## HgZn₄S₂Te₃ [R3m, #160]
r2SCAN meta-GGA results
lattice constant a: 4.179 Å
lattice constant c: 51.72 Å
density: 5.789 g/cm³
mean distance to the nearest neighbour: 2.488 Å
shortest distance from Hg to its first shell of neighbours: 2.758 Å
longest distance from Hg to its first shell of neighbours: 2.769 Å

## Sr₂PdAuIn₄ [Amm2, #38]
r2SCAN meta-GGA results
remark: doubtful: the k-mesh, or the interpolation on it, may be too coarse
lattice constant a: 7.859 Å
lattice constant c: 11.20 Å

## β-Cr₂N [P-31m, #162], uniaxial [1-100] strain of +2%
r2SCAN meta-GGA results
lattice constant a: 4.833 Å
lattice constant c: 4.335 Å
density: 6.776 g/cm³
mean distance to the nearest neighbour: 1.917 Å
shortest distance from Cr to its first shell of neighbours: 1.907 Å
longest distance from Cr to its first shell of neighbours: 1.949 Å
lab value: unstrained Cr2N (hexagonal, P-31m): a = 4.806, c = 4.479 Å, density 6.51 g/cm³ (theoretical density)

## MgZnSSe [R3m, #160]
r2SCAN meta-GGA results
lattice constant a: 4.002 Å
lattice constant c: 39.38 Å
density: 3.662 g/cm³
mean distance to the nearest neighbour: 2.417 Å

## Mn2GeSe4 [I-42m], -1.6% uniaxial strain along [001]
DFT (PBEsol) results
lattice constant a: 5.575 Å
lattice constant c: 10.81 Å
density: 4.925 g/cm³
mean distance to the nearest neighbour: 2.408 Å
shortest distance from Ge to its first shell of neighbours: 2.393 Å
longest distance from Ge to its first shell of neighbours: 2.393 Å
lab value: unstrained Mn2GeSe4 (orthorhombic): density 5.062 g/cm³ (X-ray density from lattice parameters)

## Zr2CrMnCo2 [Cmcm], -3% biaxial strain in the (100) plane
DFT (PBEsol) results
lattice constant a: 5.119 Å
lattice constant b: 8.229 Å
lattice constant c: 7.551 Å
density: 8.505 g/cm³
mean distance to the nearest neighbour: 2.482 Å
shortest distance from Cr to its first shell of neighbours: 2.315 Å

## Sc₂STe₂ [R-3m, #166], +0.8% biaxial strain parallel to (0001)
r2SCAN+rVV10 results
lattice constant a: 3.958 Å
lattice constant c: 29.28 Å
density: 4.730 g/cm³
mean distance to the nearest neighbour: 2.795 Å
shortest distance from S to its first shell of neighbours: 2.779 Å
longest distance from S to its first shell of neighbours: 2.779 Å

## Au3InSn3Bi [Pmmm]
DFT (PBEsol) results
lattice constant a: 4.088 Å
lattice constant b: 5.858 Å
lattice constant c: 8.138 Å
density: 10.83 g/cm³
mean distance to the nearest neighbour: 2.828 Å

## SnGeS₂Se₂, free-standing 2D crystal
DFT (PBEsol) results
lattice constant a: 3.612 Å
lattice constant b: 6.249 Å
mean distance to the nearest neighbour: 2.497 Å
height between the outermost atoms: 3.109 Å

## ZnAl4As4S [R3m]
HSE06 hybrid DFT results
lattice constant a: 3.994 Å
lattice constant c: 48.67 Å
density: 3.742 g/cm³
mean distance to the nearest neighbour: 2.408 Å

## Ba7Bi3N2 [I4/mmm]
r2SCAN meta-GGA results
lattice constant a: 5.422 Å
lattice constant c: 29.64 Å
density: 6.161 g/cm³
mean distance to the nearest neighbour: 3.020 Å

## Nb2SSeTe2 [P3m1], P3m1 order with 0% unlike pairs
r2SCAN+rVV10 results
lattice constant a: 3.548 Å
lattice constant c: 26.75 Å
density: 6.288 g/cm³
mean distance to the nearest neighbour: 2.626 Å

## C₁₀H₄F₃NO₂S [P2₁/c, #14], at a pressure of 2 GPa
r2SCAN+D3(BJ) results
lattice constant a: 5.756 Å
lattice constant b: 21.27 Å
lattice constant c: 8.325 Å
density: 2.094 g/cm³
mean distance to the nearest neighbour: 1.264 Å
shortest distance from F to its first shell of neighbours: 1.345 Å
lab value: C10H4F3NO2S (P21/c): a = 6.012 Å (single crystal, 120 K, single-crystal X-ray diffraction, on the paper's own axes)

## Ge₂Sb₂Se₅ [Cm, #8], uniaxial [100] strain of +0.5%
r2SCAN meta-GGA results
lattice constant a: 12.79 Å
lattice constant b: 5.706 Å

## brunogeierite (GeFe₂O₄), -1% biaxial strain parallel to (111)
r2SCAN meta-GGA results
lattice constant a: 8.373 Å
density: 5.622 g/cm³
mean distance to the nearest neighbour: 1.872 Å
shortest distance from Fe to its first shell of neighbours: 2.106 Å
longest distance from Fe to its first shell of neighbours: 2.128 Å
strain normal to the (111) plane: 1.491 %
lab value: unstrained GeFe2O4 (spinel, Fd-3m): a = 8.409 Å (natural brunogeierite), density 5.51 g/cm³ (X-ray density, natural brunogeierite)

## FeMn₃Ni₃ [R3m, #160], uniaxial [0001] strain of -1.6%
r2SCAN meta-GGA results
lattice constant a: 2.450 Å
lattice constant c: 41.41 Å
density: 9.180 g/cm³
mean distance to the nearest neighbour: 2.391 Å
shortest distance from Fe to its first shell of neighbours: 2.336 Å
longest distance from Fe to its first shell of neighbours: 2.467 Å

## 6R-TaS2 [R3m]
r2SCAN+D3(BJ) results
lattice constant a: 3.342 Å
lattice constant c: 35.71 Å
density: 7.070 g/cm³
mean distance to the nearest neighbour: 2.464 Å
shortest distance from Ta to its first shell of neighbours: 2.459 Å
longest distance from Ta to its first shell of neighbours: 2.472 Å
lab value: a = 3.335, c = 35.85 Å (6R); TaS2 (trigonal): density 7.1 g/cm³ (powder, pyknometric)

## In₃GaAl₂Sb₆ [C222, #21]
r2SCAN meta-GGA results
lattice constant a: 6.351 Å
lattice constant b: 19.05 Å
lattice constant c: 6.376 Å
density: 5.161 g/cm³
mean distance to the nearest neighbour: 2.722 Å

## C₄H₁₂I₄N₂ [P-1, #2]
HSE06+D3 results
lattice constant a: 6.466 Å
lattice constant b: 7.577 Å
lattice constant c: 8.217 Å
density: 3.021 g/cm³
mean distance to the nearest neighbour: 1.361 Å
shortest distance from H to its first shell of neighbours: 1.033 Å
lab value: a = 6.515, b = 7.495, c = 8.13 Å (single crystal, 295 K, single-crystal X-ray diffraction, on the paper's own axes)

## C2H10BN [P21/c], at 1.5 GPa
HSE06+D3 results
lattice constant a: 6.671 Å
lattice constant b: 5.510 Å
lattice constant c: 11.42 Å
density: 0.965 g/cm³
mean distance to the nearest neighbour: 1.114 Å
shortest distance from C to its first shell of neighbours: 1.084 Å
lab value: C2H10BN (P21/c): a = 7.045, b = 5.837, c = 12.233 Å (single crystal, 150 K, single-crystal X-ray diffraction, on the paper's own axes)

## Co₆TiSi₄ [P-6m2, #187]
r2SCAN meta-GGA results
lattice constant a: 6.454 Å
lattice constant c: 3.471 Å
density: 6.814 g/cm³
mean distance to the nearest neighbour: 2.274 Å
shortest distance from Co to its first shell of neighbours: 2.211 Å
longest distance from Co to its first shell of neighbours: 2.834 Å

## MgNiGaO₄ [Imma, #74]
r2SCAN meta-GGA results
lattice constant a: 5.830 Å
lattice constant b: 5.905 Å
lattice constant c: 8.023 Å
density: 5.212 g/cm³
mean distance to the nearest neighbour: 1.894 Å
shortest distance from Mg to its first shell of neighbours: 2.025 Å

## RuCoPtAl [F-43m]
DFT (PBEsol) results
lattice constant a: 5.971 Å
density: 11.92 g/cm³
mean distance to the nearest neighbour: 2.585 Å

## In3S4 [Cmmm], -1% uniaxial strain along [010]
r2SCAN meta-GGA results
lattice constant a: 7.813 Å
lattice constant b: 10.55 Å
lattice constant c: 3.845 Å
density: 4.951 g/cm³
mean distance to the nearest neighbour: 2.638 Å
shortest distance from S to its first shell of neighbours: 2.632 Å